DFT results

Mn11NiO16 (space group P2)
functional: PBE+U
formation energy: -1.98 eV per atom

cesium lead trichloride (space group No. 62)
functional: PBE+D3
formation energy: -1.72 eV per atom

LaBiFe2O6 (space group No. 146)
functional: DFT-LDA
remark: doubtful: it includes the strain energy of another functional's geometry
formation energy: -2.03 eV per atom

Al2CO (space group P-6m2)
functional: DFT-LDA
remark: doubtful: it includes the strain energy of another functional's geometry
formation energy: -1.32 eV per atom

LuNbSe6, sheet
functional: r2SCAN meta-GGA
remark: doubtful: it includes the strain energy of another functional's geometry
formation energy: -0.94 eV per atom

Pb2TeS (space group No. 123)
functional: PET-OMAD-S (machine-learned potential)
formation energy: -0.38 eV per atom

Cr4AlGeC2 (space group P-6m2)
functional: DFT-LDA
remark: doubtful: it includes the strain energy of another functional's geometry
formation energy: -0.18 eV per atom

vacancy-ordered double perovskite Rb2SnCl6 (space group Fm-3m)
functional: DFT-LDA
remark: doubtful: it includes the strain energy of another functional's geometry
formation energy: -1.66 eV per atom
observed: formation enthalpy -1529 kJ/mol (powder, 298 K, solution calorimetry)

Fe3Co3B4O12 (space group No. 146)
functional: PBE+U
formation energy: -2.06 eV per atom

Sn5Bi3 (space group No. 160)
functional: PW91
remark: doubtful: it includes the strain energy of another functional's geometry
formation energy: 0.09 eV per atom

Mg2CdZnO4 (space group No. 38)
functional: DFT (PBEsol)
remark: doubtful: it includes the strain energy of another functional's geometry
formation energy: -1.93 eV per atom

HfSnO4 (space group No. 47)
functional: DFT (PBEsol)
formation energy: -2.70 eV per atom

titanium monoxide (space group No. 194)
functional: r2SCAN meta-GGA
remark: doubtful: it includes the strain energy of another functional's geometry
formation energy: -2.70 eV per atom
observed: TiO (α): formation enthalpy -519 kJ/mol (298 K)

MgCd2Sn3O6 (space group No. 156)
functional: r2SCAN meta-GGA
remark: doubtful: it includes the strain energy of another functional's geometry
formation energy: -1.25 eV per atom

Ba2ZrTiO6 (space group No. 25)
functional: DFT (PBEsol)
formation energy: -3.30 eV per atom

WMo3Te8 (space group Pmm2)
functional: DFT (PBE)
remark: doubtful: it includes the strain energy of another functional's geometry
formation energy: -0.23 eV per atom

alpha-Bi2Pd, starting from the P-1 structure
functional: r2SCAN+D3(BJ)
formation energy: -0.21 eV per atom

MgZnFe2F10 (space group No. 5)
functional: optB88-vdW
remark: not the ground state
formation energy: -2.68 eV per atom

W2SeTe3 (space group No. 6)
functional: PBE+D3(BJ)
formation energy: -0.16 eV per atom

cadmium metastannate (space group No. 160)
functional: r2SCAN meta-GGA
formation energy: -1.39 eV per atom

Nb4SbAsBi2 (space group No. 7)
functional: PET-OMat-S (machine-learned potential)
formation energy: 0.02 eV per atom

CdZnS2 (space group No. 156), P3m1 ordering, 38% unlike pairs
functional: SevenNet-0 (machine-learned potential)
formation energy: -0.70 eV per atom

Sr2ZrPbO6 (space group No. 123)
functional: DFT (PBE)
formation energy: -2.40 eV per atom

WReS2Se2 (space group R3m)
functional: MACE-MPA-0 (machine-learned potential)
remark: doubtful: it includes the strain energy of another functional's geometry
formation energy: -0.41 eV per atom